DFT results

r²SCAN+rVV10 run on monoclinic PuP2O6F2 (C2/m, no. 12) finished: volume = 14 Å³ per atom
r²SCAN+rVV10 run on rhombohedral TlKI2 (R-3m, no. 166) finished: volume = 43 Å³ per atom
r²SCAN run on tetragonal AuPtZr4 (P4/mcc, no. 124) finished: volume = 21 Å³ per atom
r²SCAN run on tetragonal V2GdLaO8 (I-4m2, no. 119) finished: volume = 14 Å³ per atom
r²SCAN+rVV10 run on trigonal MnHgSe2 (P3m1, no. 156) finished: volume = 24 Å³ per atom
r²SCAN run on orthorhombic Zn3Nd (Pnma, no. 62) finished: volume = 19 Å³ per atom
r²SCAN run on hexagonal SnHf6Sb2 (P-62m, no. 189) finished: volume = 22 Å³ per atom
r²SCAN run on orthorhombic Pt4CoFe3 (Pmma, no. 51) finished: volume = 14 Å³ per atom
r²SCAN run on monoclinic Pd5Si3 (C2/c, no. 15) finished: volume = 14 Å³ per atom
r²SCAN run on tetragonal Ba11C2N10 (P42/mnm, no. 136) finished: volume = 24 Å³ per atom
r²SCAN run on cubic GaPtNb6 (Pm-3, no. 200) finished: volume = 17 Å³ per atom
r²SCAN run on Ti2CSb (P63/mmc) finished: volume = 15 Å³ per atom
r²SCAN run on orthorhombic GaMnZr (Imma, no. 74) finished: volume = 17 Å³ per atom
r²SCAN+U run on rhombohedral TiNiO3 (R3c, no. 161) finished: volume = 10 Å³ per atom [experiment: TiNiO3 (R-3): volume 10.08 Å³/atom (diffraction)]
r²SCAN+rVV10 run on orthorhombic UTl3S4 (Cmmm, no. 65) finished: volume = 28 Å³ per atom
r²SCAN+rVV10 run on monoclinic Bi3Au2Ba2 (C2/m, no. 12) finished: volume = 31 Å³ per atom